First-principles data

TiW6Al (R-3m) / GGA-PBEsol / density of states within about 0.2 eV of the Fermi level: 0.743 states/eV per atom / shear modulus (Hill average): 93.32 GPa / Young's modulus (Hill average): 250.2 GPa / elastic constant C11: 403.4 GPa / elastic constant C12: 205.5 GPa / elastic constant C13: 177.2 GPa
TaCu2 (Fd-3m), +1.6% biaxial strain in the (110) plane / LDA / density of states within about 0.2 eV of the Fermi level: 1.701 states/eV per atom
Al2SnN (P6_3/mmc) / RPA@r²SCAN / energy of formation: -0.22 eV per atom
CBr4 (I-42m) / HSE06+D3 / lattice constant a: 6.003 Å / lattice constant c: 9.298 Å / density: 3.287 g/cm³ / mean distance to the nearest neighbour: 1.931 Å / shortest distance from Br to its first shell of neighbours: 1.931 Å / longest distance from Br to its first shell of neighbours: 1.931 Å [measured: CBr4 (C2/c): density 3.42 g/cm³]
SrTl2As2 (R-3m) / GGA-PBEsol / density of states within about 0.2 eV of the Fermi level: 0.075 states/eV per atom
Cs3MoO3Br3 (R3) / r²SCAN (remark: doubtful) / mean electron mass: 4.58 electron masses
Na2Hg2CaBi2 (R-3m), +2% biaxial strain in the (0001) plane, other dimensions held / TM / density of states within about 0.2 eV of the Fermi level: 0.352 states/eV per atom
BaSiP2O8 (C2/m), -2.4% biaxial strain in the (001) plane, other dimensions held / GGA-PBEsol / energy relative to the unstrained cell: 14.62 meV/atom / mean in-plane stress, positive in tension: -7.686 GPa
SnS2 (P2_1/c), -3% biaxial strain in the (100) plane / B1WC / calculated smallest direct gap: 2.995 eV [measured: unstrained SnS2 (CdI2 type, P-3m1): smallest direct gap 2.88 eV (single crystal, forbidden direct transitions, optical absorption)]
CdS (P3m1) / HSE06 / calculated smallest direct gap: 2.152 eV / hole mass (harmonic mean over directions): 0.403 m_e [measured: CdS (P63mc): band gap 2.42 eV, hole mass 0.8 m_e (300 K)]
AuAlS2 (I-42d) / GGA-PBEsol / hole mass (harmonic mean over directions): 0.446 m_e
Ba3La3InO9 (R3) / SCAN+rVV10 (remark: doubtful: it includes the strain energy of another functional's geometry) / energy of formation: -3.12 eV per atom